Computed values

DFT (r2SCAN) run on WV3N4 (Pmm2) finished: atomic volume = 9 A^3/atom
AM05 run on Zn3CdS4 (P-43m) finished: atomic volume = 21 A^3/atom
HSE06+D3 run on fluorite-type BaBr2 (Fm-3m) finished: maximum zone-centre phonon frequency ω_max of the modelled cell = 120.2 cm⁻¹
CAM-B3LYP run on LuScB2O6 (R-3), uniaxially strained by -1% along [0001] finished: calculated Eg = 10.0 eV
SCAN+rVV10 run on VPd3 (Pm-3m) (remark: not the ground state; doubtful) finished: magnetization M = 0.3 μB per atom
DFT (LDA) run on KCd2InSe4 (I-42m) (remark: doubtful: it includes the strain energy of another functional's geometry) finished: formation energy per atom = -0.6 eV atom⁻¹
DFT-PBEsol run on TiGaSi (Cmcm), -1.2% biaxial strain parallel to (001) finished: atomic volume = 14 A^3/atom
DFT-PBEsol run on Li2TlAlSe4 (I-4), -1% biaxial strain parallel to (001) finished: E_strained − E_unstrained = 0.514 meV per atom, mean in-plane normal stress in the tension-positive convention = -0.339 GPa
DFT (r2SCAN) run on ScAlO3 (R3c) finished: hole effective mass (harmonic mean over directions) = 1.129 m0, polycrystalline shear modulus in the Voigt-Reuss-Hill approximation = 110.6 GPa, VRH Young's modulus = 279.1 GPa, single-crystal elastic constant C11 = 404.5 GPa, single-crystal elastic constant C12 = 181.9 GPa; vs observed: ScAlO3 (perovskite, Pnma): shear modulus = 140 GPa (isotropic aggregate)
MACE-MPA-0+D3(BJ) (machine-learned potential) run on K4Sr4AsPBi2 (I4mm) finished: single-crystal elastic constant C44 = 4.22 GPa, ν_VRH = 0.319, speed of sound (longitudinal, polycrystalline) = 2.775 km s⁻¹, polycrystalline transverse sound velocity = 1.431 km s⁻¹, Debye temperature from elastic constants = 141.7 K
optB88-vdW run on Cd2Zn2S3Te (R3m) finished: atomic volume = 25 A^3/atom
r2SCAN+rVV10 run on gamma′-Ni3Ga finished: atomic volume = 11 A^3/atom
DFT (r2SCAN) run on Ge4SnSSe4 (R3m), +2.25% uniaxial strain along [1-100], other dimensions held (remark: without LO-TO splitting) finished: ω_max(Γ) = 252 cm⁻¹
DFT-PBEsol run on Pb2SeTe (I-42d) (remark: without LO-TO splitting) finished: ω_max(Γ) = 122 cm⁻¹
HSE06+D3(BJ) run on black P finished: softest optical mode frequency at q = 0 (negative if unstable) = 70.94 cm⁻¹
vdW-DF-cx run on Mg2LaCu2 (I4/mmm) (remark: doubtful: it includes the strain energy of another functional's geometry) finished: formation energy per atom = -0.1 eV atom⁻¹
DFT (r2SCAN) run on VFe4AlSi2 (R-3m) finished: softest optical mode frequency at q = 0 (negative if unstable) = 212.0 cm⁻¹
OFR2 run on InAl6Sb3As4 (C2/m) finished: near-Fermi-level density of states (DOS, window half-width ≈ 0.4 eV) = 0.365 states/eV per atom
PET-OMat-S (machine-learned potential) run on ScAuTe2 (R-3m) finished: polycrystalline shear modulus in the Voigt-Reuss-Hill approximation = 10.24 GPa, VRH Young's modulus = 28.26 GPa, single-crystal elastic constant C11 = 42.04 GPa, single-crystal elastic constant C12 = 19.53 GPa, single-crystal elastic constant C13 = 38.10 GPa, single-crystal elastic constant C33 = 158.2 GPa
hybrid DFT (HSE06) run on Au2B (P63/mmc) finished: atomic volume = 14 A^3/atom
hybrid DFT (HSE06) run on MgSc2O (R3m) finished: formation energy per atom = -1.5 eV atom⁻¹
r2SCAN+D3(BJ)-ATM run on Cu2Al2SeSTe2 (C2) finished: formation energy per atom = -0.6 eV atom⁻¹
DFT-PBEsol run on delafossite AgAlO2 (R-3m), -1.5% biaxial strain parallel to (10-10) finished: atomic volume = 11 A^3/atom; vs observed: unstrained AgAlO2 (P63/mmc): volume = 11.09 Å³/atom (diffraction)
DFT (r2SCAN) run on Ta2VN3 (Cm) finished: V-site bond length averaged over the 6 nearest neighbours = 2.165 Å
PET-MAD-S 1.6 (machine-learned potential) run on t-HfO2 finished: softest optical mode frequency at q = 0 (negative if unstable) = 56.98 cm⁻¹
DFT (r2SCAN) run on In3Al2As5 (I-4m2) (remark: without LO-TO splitting) finished: ω_max(Γ) = 363 cm⁻¹
DFT (r2SCAN) run on Sc4AsSb2Bi (P2/m), -3.6% biaxial strain in the (001) plane, other dimensions held (remark: without LO-TO splitting) finished: ω_max(Γ) = 287 cm⁻¹
PET-OMAD-S (machine-learned potential) run on Cd3HgSTe3 (Pm) finished: formation energy per atom = -0.3 eV atom⁻¹
Stillinger-Weber (force field) run on Hg2Zn2Se3Te (Cm), -1.2% biaxial strain parallel to (001) finished: softest optical mode frequency at q = 0 (negative if unstable) = 52.93 cm⁻¹
DFT-PBEsol run on Ga2Al3P3As2 (R3m) finished: atomic volume = 21 A^3/atom
DFT (LDA) run on SnPtS2Te2 (P2/m), -1.2% uniaxial strain along [100] (remark: doubtful: it relaxed to a cell whose proportions differ from the given one's by over 8%) finished: calculated Eg = 0.0 eV
DFT-PBEsol run on B19 VPt (Pmma) (remark: without LO-TO splitting) finished: ω_max(Γ) = 265 cm⁻¹